Calculated properties

[LDA] orthorhombic Nb₂VSn [Ama2], (010)-oriented surface, 11.0 Å thick: work function Φ = 4.5 eV
[GGA-PBE] V [Im-3m], (110) surface, 4.2 Å film: work function Φ = 4.7 eV; vs observed: V (bcc, Im-3m): work function = 4.3 eV (photoelectric emission)
[LDA] beta-Sn [I41/amd], (110) surface, 12.4 Å film: work function Φ = 4.7 eV; vs observed: Sn (I41/amd): work function = 4.42 eV
[rev-vdW-DF2] monoclinic YSc₄N₅ [C2/m], (100)-oriented surface, 4.7 Å thick: work function Φ = 4.0 eV
[GGA-PBEsol] monoclinic PtNiGe₂ [P2₁/m], (010)-oriented surface, 7.2 Å thick: work function Φ = 4.8 eV
[GGA-PBE] Pb3Si2C3, sheet (remark: doubtful): work function Φ = 4.1 eV
[LDA] ω-titanium, (101̄0)-oriented surface, 9.0 Å thick: work function Φ = 3.8 eV; vs observed: Ti (hcp, P63/mmc): work function = 4.33 eV
[PBE+D3(BJ)] monoclinic Hf₂ZrTaSe₈ [C2/m], ultrathin sheet, 1-layer-thick film: work function Φ = 5.0 eV
[GGA-PBEsol] orthorhombic nickel monogermanide, (010)-oriented surface, 5.2 Å thick: work function Φ = 4.6 eV
[r²SCAN] orthorhombic Ta₂W₂Mo [Fmm2], (010)-oriented surface, 9.1 Å thick: work function Φ = 4.8 eV
[r2SCAN+SOC] orthorhombic NbW [Cmmm], (010)-oriented surface, 6.8 Å thick: work function Φ = 4.7 eV
[r²SCAN] Ge2SSe, neutral Ge vacancy (next to 2 S and 1 Se) in a sheet, 36-atom cell: work function Φ = 4.9 eV
[GGA-PBE] D019 Mg₃Sn, (0001)-oriented surface, 7.7 Å thick: work function Φ = 3.3 eV
[LDA] ordered Hf₀.₅Ti₀.₅Si, (010) slab, slab thickness of about 10 Å, surface indexed in the ordered cell: work function Φ = 4.2 eV
[GGA-PBEsol] trigonal GeSiC [P3m1], (112̄0)-oriented surface, 4.9 Å thick: work function Φ = 4.9 eV
[GGA-PBEsol] tetragonal Nb₂Cr₂CN [P4mm], (110)-oriented surface, 4.3 Å thick (remark: doubtful): work function Φ = 4.1 eV